Computed values

With HSE06, we obtain for Ba1 Hf1 O9 Si3 (P6̄c2, No. 188) a calculated band gap of 6.5 eV.
With HSE06+D3, we obtain for In3 N4 Y1 (I4̄2m, No. 121) a calculated band gap of 1.9 eV.
Calculations on Cs2 Hf1 O3 (Cmcm, No. 63) with HSE06 yield a calculated band gap of 5.4 eV.
Calculations on O8 Pr7 Te2 (R3̄m, No. 166) with HSE06 (remark: 4f levels left out) yield a calculated band gap of 0.0 eV.
In experiments on HfO2 (phase not stated), the band gap is 6.0 eV. With HSE06, we obtain for o-hafnium(IV) oxide (Pca2₁, No. 29) a calculated band gap of 6.1 eV.
Calculations on I1 P1 Sr2 (R3̄m, No. 166) with r2SCAN yield a calculated band gap of 1.9 eV.
With HSE06, we obtain for Cd1 K1 Te3 Y1 (Cmcm, No. 63) a calculated band gap of 2.3 eV.
With HSE06, we obtain for Pb1 Sr1 Te2 (P3̄m1, No. 164) a calculated band gap of 1.6 eV.
As measured, SnCl2 (Pnma) has a band gap of 3.9 eV (300 K, diffuse reflectance). Calculations on cotunnite-type tin dichloride (Pnma, No. 62) with r2SCAN+rVV10 yield a calculated band gap of 3.4 eV.
With HSE06, we obtain for Ba2SrUO6 (P21/c) a calculated band gap of 4.2 eV.
With G0W0 with spin-orbit coupling, we obtain for La1 Na1 O4 (P1̄, No. 2) a calculated band gap of 6.4 eV.
With an optimally tuned hybrid with spin-orbit coupling, we obtain for Cu1 K1 Li1 O4 P1 (P3₂, No. 145) a calculated band gap of 6.4 eV.
With HSE06, we obtain for Cs2 Ge1 Se2 Te1 (C2/m, No. 12) a calculated band gap of 1.8 eV.
Calculations on Mo1 N1 Ta1 (P4/nmm, No. 129) with HSE06 yield a calculated band gap of 0.0 eV.
With HSE06+D3, we obtain for O3 Pd1 Si1 (Pmma, No. 51) a calculated band gap of 3.1 eV.
Calculations on C10 In1 N20 Zn9 (P1, No. 1) with SCAN yield a calculated band gap of 2.3 eV.
With HSE06, we obtain for Au1 In1 O2 (R3̄m, No. 166) a calculated band gap of 1.0 eV.
With HSE06, we obtain for In2 Mg3 O12 Si3 (Ia3̄d, No. 230) a calculated band gap of 5.3 eV.
Calculations on C1 N4 Si2 (Aea2, No. 41) with HSE06 yield a calculated band gap of 5.8 eV.
Calculations on Ce2Ac2O7 (Fd-3m) with HSE06 yield a calculated band gap of 4.1 eV.
With HSE06, we obtain for Al1 Cl1 O3 Sr2 (P4/nmm, No. 129) a calculated band gap of 5.4 eV.
Calculations on NiHf(BO3)2 (R-3) with r2SCAN yield a calculated band gap of 3.3 eV.
Experiment gives CaTa2O6 (phase not stated) a band gap of 4.0 eV. Calculations on calcium metatantalate (P3̄1m, No. 162) with HSE06 yield a calculated band gap of 5.8 eV.
With G0W0 with spin-orbit coupling, we obtain for Bi1 Na2 Sb1 Se4 (P2/m, No. 10) a calculated band gap of 1.2 eV.